{"formula": "SrMn3Ir4O12", "sg": "Im-3", "xc": "r2SCAN", "magnetization M [μB/atom]": 0.55}
{"formula": "Mn3Sn", "sg": "P63/mmc", "case": "-1% biaxial strain in the (0001) plane", "xc": "PBE", "magnetization M [μB/atom]": 1.29}
{"formula": "spinel calcium chromite", "case": "spins alternating (001) planes", "xc": "LDA+U", "magnetization M [μB/atom]": 0.00}
{"formula": "CoCuSnBi", "sg": "P3m1", "case": "on the lattice of AuCuSnBi", "xc": "WC", "magnetization M [μB/atom]": 0.00}
{"formula": "YHfFe2Co2", "sg": "Imm2", "xc": "LDA", "magnetization M [μB/atom]": 0.74}
{"formula": "LaFePtGe2", "sg": "I-4m2", "case": "+3% biaxial strain in the (001) plane", "xc": "PBE", "magnetization M [μB/atom]": 0.49}
{"formula": "CdSn3Cu2O6", "sg": "P4mm", "case": "-2.25% biaxial strain in the (001) plane, other dimensions held", "xc": "PBE+D3(BJ)", "magnetization M [μB/atom]": 0.02}
{"formula": "TaCoTi", "sg": "P3m1", "case": "on the lattice of TaCoMo", "xc": "AM05", "magnetization M [μB/atom]": 0.08}
{"formula": "WCo2", "sg": "Fd-3m", "xc": "r2SCAN", "magnetization M [μB/atom]": 1.32}
{"formula": "Ba2FeNbO6", "sg": "P4/mmm", "case": "at 7.5 GPa", "xc": "PBEsol", "magnetization M [μB/atom]": 0.33}
{"formula": "Co", "sg": "Fm-3m", "experiment": "net moment = 1.75 μB/atom (extrapolated to 0 K, by extrapolation from cubic alloys)", "xc": "LDA", "magnetization M [μB/atom]": 1.60}
{"formula": "Mg2Ni2Ta2O9", "sg": "P-3c1", "xc": "PBE+U", "magnetization M [μB/atom]": 0.00}
{"formula": "3C-barium ruthenate", "experiment": "saturation moment per atom = 0.16 μB (3C cubic perovskite)", "xc": "optB86b-vdW", "remark": "doubtful", "magnetization M [μB/atom]": 0.25}
{"formula": "FeZn13", "sg": "C2/m", "xc": "PBE", "magnetization M [μB/atom]": 0.05}
{"formula": "WMo2VSe8", "sg": "P-6m2", "case": "+1.5% biaxial strain in the (0001) plane", "xc": "r2SCAN+rVV10", "magnetization M [μB/atom]": 0.08}
{"formula": "Sr5Mn5O14", "sg": "P-3m1", "xc": "r2SCAN", "magnetization M [μB/atom]": 0.71}